Calculated properties

HSE06 run on molybdenum diphosphide (MoP2) [C2/m], at 3 GPa finished: calculated energy gap = 0.00 eV; vs expt.: MoP2 (orthorhombic Cmc21) at ambient pressure: band gap = 0 eV (metallic, no gap)
SevenNet-0 (machine-learned potential) run on TiTaMo6 [Amm2] finished: compression modulus = 220 GPa